Calculated properties

Compound; Space group; System; experimental value; Theory; Remark; Result
PbSiPAs; R3m, rhombohedral; -; -; rev-vdW-DF2; -; atomic volume 23.4 Å3/atom
CoNiSi₄; P4/mmm, tetragonal; -; -; PET-MAD-S 1.6 (machine-learned potential); -; atomic volume 12.6 Å3/atom
alpha-CsCl; Pm-3m; +1% biaxial strain in the (111) plane; "unstrained CsCl (Pm-3m): density 3.97 g/cm³ (288 to 298 K); unstrained CsCl (cubic CsCl type, Pm-3m): a = 4.12 Å (quoted experimental value)"; DFT-PBEsol; -; "lattice parameter a 4.080 Å; density 4.117 g/cm³; average nearest-neighbor distance 3.492 Å; d_min(Cl–first shell) 3.492 Å; longest Cl bond length in the first coordination shell 3.547 Å; εzz (z normal to the (111) plane) -0.760 %"
W₃VS₅Se₃; P3m1, trigonal; -; -; PBE+D3(BJ); -; net magnetization 0.07 μ_B/atom
Hf₂VRu; P4/mmm, tetragonal; -; -; MACE-MPA-0 (machine-learned potential); -; min. optical phonon freq. at Γ (imag. as negative) 73.77 cm^-1
Sr2TiMnO6; Fm-3m; -; -; revPBE; -; net magnetization 0.30 μ_B/atom
zinc-blende ZnSe; -; (001) in-plane biaxial strain of -4.5%; unstrained ZnSe (F-43m): static permittivity 9.1 (unclamped); DFT-PBE; doubtful; static relative permittivity 10.4
TaNS; P2₁/c, monoclinic; -; -; SevenNet-0 (machine-learned potential); -; min. optical phonon freq. at Γ (imag. as negative) 70.23 cm^-1
LuScGa2O6; P-3m1; -; -; DFT-PBEsol; -; atomic volume 11.3 Å3/atom
PbZrO₃; Pnma, orthorhombic; uniaxial strain ∥ [010]: +2%; unstrained PbZrO3 (Pbam): density 8.3 g/cm³; DFT-PBEsol; -; "lattice parameter a 5.803 Å; cell length b 8.389 Å; lattice parameter c 5.765 Å; density 8.199 g/cm³; average nearest-neighbor distance 2.186 Å; d_min(Zr–first shell) 2.093 Å"
Au₂CuSn₃; P6₃/mmc, hexagonal; (0001) in-plane biaxial strain of -0.75%; -; DFT (r2SCAN); -; εzz (z normal to the (0001) plane) 0.538 %
Ag₃Ti₃CrO₈; R-3m, rhombohedral; -; -; PBE+U; -; highest spin magnetic moment among all atomic sites 2.910 μB
moissanite-6H (SiC); -; initial structure: P63mc, variant 1; volume 10.36 Å³/atom (6-layer polytype, diffraction); DFT-PBEsol; -; atomic volume 10.4 Å3/atom
AlCl₃; C2/m, monoclinic; (001) in-plane biaxial strain of -1.5%; -; mBJ; -; calculated min. direct gap 6.487 eV
HfSnS₄; -; 2D sheet; -; DFT (LDA); -; E_vac − E_CBM 6.50 eV
cubic perovskite LaAlO₃; -; uniaxial strain ∥ [111]: +1.5%; -; PET-OMAD-S (machine-learned potential); -; "energy relative to the unstrained structure 2.635 meV per atom; axial stress under uniaxial loading (tensile positive) 4.925 GPa"
YSiGeNbSe₈; I-4m2, tetragonal; -; -; DFT-PBE; -; DOS within ~0.4 eV of EF 0.231 states/eV per atom
Al2PAs; R3m; -; -; GFN1-xTB (tight binding); -; bulk modulus K 69 GPa
BaTiS₃; P6₃/mmc, hexagonal; -; -; PET-OMat-S (machine-learned potential); -; formation energy -1.66 eV per atom
MgSnF4; Pmn21; -; -; GLLB-SC; -; calculated energy gap 5.69 eV
K3MoBr6; Fm-3m; -; -; SCAN; -; net magnetization 0.30 μ_B/atom
Al₂PCl; Pmn2₁, orthorhombic; -; -; DFT-PBE; -; me* 0.29 m₀
ordered Cd₀.₅Zn₀.₅S; P3m1, trigonal; -; -; DFT-PBEsol; -; atomic volume 21.9 Å3/atom
w-AlN; -; (0001) in-plane biaxial strain of +1.5%; -; DFT-PBE; -; εzz (z normal to the (0001) plane) -0.852 %